Calculated properties

ReSSe in P-3m1 was studied in optB88-vdW, where its second-order elastic constant C33 equals 61.13 GPa, its second-order elastic constant C44 equals 13.00 GPa and its ν_H equals 0.317.
Within AM05, VCrN2 in P63/mmc (remark: doubtful: it includes the strain energy of another functional's geometry) is found to have a ΔE_f of -0.97 eV atom⁻¹.
Within PBEsol, a two-dimensional crystal of Ga3TeS2 is found to have an EA of 4.08 eV.
Within PBEsol, MgPbO2 in P4/nmm (+1.6% uniaxial strain along [001]) is found to have an average lateral strain of -0.059 %.
Within PBEsol, Mg2CdZnO4 in P4mm is found to have a ΔE_f of -1.95 eV atom⁻¹.
Al3As2Sb in Cm was studied in PBEsol, where its average volume per atom equals 24.9 Å^3/atom.
Within PBE+U, NiPtF6 in R-3 is found to have a theoretical energy band gap of 2.34 eV.
Y3AlO6 in Cm was studied in PBEsol, where its theoretical minimum direct energy gap equals 3.925 eV.
Within PBEsol, molybdenum diarsenide in C2/m is found to have an average volume per atom of 16.6 Å^3/atom. In the lab, MoAs2 (C2) shows a volume of 16.77 Å³/atom (diffraction).
Within SevenNet-0 (machine-learned potential), Ni2Cu2N in P4/mmm is found to have a bulk modulus B_0 of 215 GPa.
Sn2TiTaO6 in Pmm2 was studied in r2SCAN, where its a-axis length equals 3.975 Å, its lattice parameter b equals 8.023 Å, its c equals 4.114 Å, its D_calc equals 7.115 g/cm³, its average nearest-neighbour interatomic distance equals 1.991 Å and its minimum first-shell distance around Ta equals 1.845 Å.
half-Heusler NiZnSb (+1% uniaxial strain along [111]) was studied in PET-MAD-S 1.6 (machine-learned potential), where its E_strained − E_unstrained equals 0.650 meV/atom and its uniaxial stress σ (positive in tension) equals 1.276 GPa.